compound  symmetry  system  theory  remark  result  observed
carbon dioxide-III  Cmce  -  rev-vdW-DF2  -  m_h* (harmonic average over directions) 2.897 mₑ  -
CuNb2Hf  P4/mmm  -  PET-OMat-S (machine-learned potential)  -  volume per atom 17.8 Å3/atom  -
Rb2Ag2TiSe4  C222  -  r²SCAN  -  electron effective mass m* 0.93 mₑ  -
AuPt3Hf4  Pm  -  SevenNet-l3i5 (machine-learned potential)  -  heat of formation -0.99 eV atom⁻¹  -
ordered Hg0.2Zn0.8S0.4Te0.6  R3m  -0.5% biaxial strain in the (0001) plane  BEEF-vdW  -  strain energy 0.448 meV/atom; average in-plane stress (tensile positive) -0.400 GPa  -
InZr2B  R-3m  -  GGA-PBEsol  -  heat of formation -0.48 eV atom⁻¹  -
ordered Sr3Al0.5In0.5O  Fm-3m  +1.5% biaxial strain in the (001) plane, other dimensions held  PET-MAD-S 1.6 (machine-learned potential)  -  strain energy 3.949 meV/atom; average in-plane stress (tensile positive) 1.445 GPa  -
GaInS3  Cmc21  -1% uniaxial strain along [001]  r2SCAN+D3(BJ)  -  a-axis length 3.771 angstrom; b 19.25 angstrom; cell parameter along the c axis 6.092 angstrom; density ρ 4.217 g/cm^3; average distance from each atom to its closest neighbor 2.324 angstrom; min. In–1NN distance 2.540 angstrom  GaInS3 (Cmc21): a = 3.811, b = 19.06, c = 6.194 Å (on the paper's own axes)
MgBe3Se4  P-43m  -  HSE  -  a-axis length 5.356 angstrom; density ρ 3.970 g/cm^3; average distance from each atom to its closest neighbor 2.297 angstrom; min. Be–1NN distance 2.271 angstrom; d_max from Be to its first coordination shell 2.271 angstrom  -
CdLi2STe  P3m1  -  PET-OMat-S (machine-learned potential)  -  c44 9.47 GPa; ν_H 0.339; longitudinal sound speed in the polycrystalline material 3.258 km s⁻¹; transverse sound velocity v_t of the polycrystalline aggregate 1.608 km s⁻¹; θ_D from elastic constants 189.6 K  -
CuNi2Se6  C2/m  +1% uniaxial strain along [010]  HSE12  -  calculated electronic band gap 0.00 eV  -
Zn5MgS6  C222  -3% uniaxial strain along [001]  GW (G₀W₀@PBEsol)  -  photon energy at which the absorption coefficient reaches 10 μm⁻¹ 4.765 eV; reflectance R at λ = 589 nm 15.74 %; refractive index at a wavelength of 589 nm 2.316; extinction coefficient k at 589 nm 0.000; refractive index at a wavelength of 193 nm 3.270; extinction coefficient k at 193 nm 0.885  -
PZO  Amm2  +4.5% shear strain between [100] and [010]  QSGW  -  calculated direct band gap 4.625 eV  -
CoFe5MnGe  P2/m  +1% biaxial strain in the (100) plane  r²SCAN  -  d_max from Mn to its first coordination shell 2.945 angstrom; lattice strain perpendicular to the (100) planes -0.470 %  -
GaB3N2As2  Pmm2  -  r2SCAN+D3(BJ)  doubtful: the gap is so narrow that the bands may be inverted  m_h* (harmonic average over directions) 0.153 mₑ  -
AgCuHgGeTe4  P1  -  PET-OMat-S (machine-learned potential)  -  VRH shear modulus G 10.79 GPa; E_VRH 29.65 GPa; max. Γ phonon freq. (computed cell) 200.8 cm⁻¹; energy relative to the ordered I-4 structure 27.03 meV/atom; ν_H 0.373; longitudinal sound speed in the polycrystalline material 2.916 km s⁻¹  -
GaBAs2  P-4m2  -  HSE  -  calculated direct band gap 1.417 eV  -
TaSc2Mg2  I4/mmm  -  PET-MAD-S 1.6 (machine-learned potential)  -  c11 129.4 GPa; c12 3.00 GPa; c13 39.42 GPa; c33 85.07 GPa; c44 46.49 GPa  -
CaPd4O8  R-3m  -1.5% biaxial strain in the (0001) plane  LDA  -  strain energy 3.856 meV/atom; average in-plane stress (tensile positive) -3.310 GPa  -
RuCrP  Pnma  +0.8% biaxial strain in the (001) plane  r²SCAN  -  volume per atom 13.5 Å3/atom  -
Co3Fe5Mn2  P2/m  -  PBEsol+SOC  doubtful  magnetization M 0.63 μB per atom  -
Ir2Ca3Sr2  C2/m  -  PET-OMat-S (machine-learned potential)  without LO-TO splitting  highest Γ-point phonon frequency 219 cm⁻¹  -
Al2CoNi2MnTi2  P-4m2  -  HISS  -  density of electronic states g(E) within roughly 0.2 eV on either side of the Fermi level 0.320 states/eV per atom  -
Ru2NiAl2  I4mm  +2.4% uniaxial strain along [001]  PET-OMat-S (machine-learned potential)  -  volume per atom 13.1 Å3/atom  -